crystal & symmetry & observed & theory & remark & volume [Å^3/atom] \\
\hline
Mg$_6$Ca$_3$Sb$_2$PAs$_3$ & P31m & - & PET-OMAD-S+D3(BJ) (machine-learned potential) & - & 23.1 \\
CuCs$_2$BrCl$_6$ & I4/mmm & - & PET-OMAD-S (machine-learned potential) & - & 29.4 \\
Hg$_2$MgTe$_3$ & Imm2 & - & DFT-PBEsol & - & 34.2 \\
ZnBeTeSe & Pmc2$_1$ & - & DFT-r2SCAN & - & 22.5 \\
AlYC & Cmcm & - & DFT-PBEsol & - & 16.0 \\
In4AlP3Sb2 & Imm2 & - & DFT-HSE06 & - & 28.0 \\
CuNi$_2$Co & I4/mmm & - & EAM (force field) & - & 11.2 \\
W$_6$Si$_3$CN$_2$ & P2 & - & DFT-PBEsol & - & 12.8 \\
Sr$_2$PAt & R$\bar{3}$m & - & DFT-PBEsol & - & 34.6 \\
Bi2O2Se & C2/c & Bi2O2Se (I4/mmm): volume 18.49 Å³/atom (diffraction) & DFT-HSE06 & - & 20.4 \\
Ag2GeSbS4 & Pmn21 & - & DFT-r2SCAN & - & 22.6 \\
VK$_2$Br$_6$ & C2/m & - & MACE-MPA-0 (machine-learned potential) & - & 33.9 \\
Hg$_4$MgCa$_3$As$_4$ & P1 & - & DFT-r2SCAN & - & 25.4 \\
ZnTiO$_3$ (zinc metatitanate) & P$\bar{1}$ & - & r²SCAN+D3(BJ) & - & 13.8 \\
Ir$_2$Mo & Pnma & - & DFT-r2SCAN & - & 14.5 \\
PbSn2ZnSe4 & P2/m & - & DFT-r2SCAN & - & 25.7 \\
La2YSb3O8I2 & I4mm & - & DFT-PBEsol & - & 18.0 \\
Sn$_4$AuNi$_2$ & R$\bar{3}$m & - & r²SCAN+rVV10 & - & 19.4 \\
RuCaAsF & P4/nmm & - & DFT-r2SCAN & - & 16.6 \\
RhHf$_5$Sb$_2$ & I4/mcm & - & MACE-MPA-0 (machine-learned potential) & - & 20.6 \\
Ni$_3$PtCoFe$_3$ & Pmm2 & - & DFT-r2SCAN & - & 11.8 \\
AlFeRuTa & F$\bar{4}$3m & - & r²SCAN+rVV10 & - & 13.6 \\
Ag$_8$Y$_3$ & C2/m & - & MACE-MPA-0 (machine-learned potential) & - & 20.9 \\
V5Pd & C2/m & - & DFT-PBEsol & - & 13.2 \\
Zr2WCr2Mo & C2/m & - & PET-OMat-S (machine-learned potential) & - & 16.9 \\
Ru3CuAl6 & Amm2 & - & MACE-MPA-0 (machine-learned potential) & - & 13.7 \\
Co$_8$P$_8$Te$_5$Se$_3$ & P1 & - & SevenNet-0 (machine-learned potential) & - & 16.0 \\
Al$_6$B$_2$N$_2$As$_5$P & P1 & - & DFT-PBEsol & doubtful: it relaxed to a cell whose proportions differ from the given one's by over 8% & 16.8 \\
Pd$_3$NiFeZr & R3m & - & PET-OMat-S (machine-learned potential) & - & 15.6 \\
BaRuIrGe2 & I-4m2 & - & DFT-PBEsol & - & 20.1 \\
Bi$_3$SbP$_4$S$_4$ & P1 & - & HSE06+D3 & - & 27.0 \\
Ga$_2$CdLiBa & C2 & - & PET-OMAD-S (machine-learned potential) & - & 23.7 \\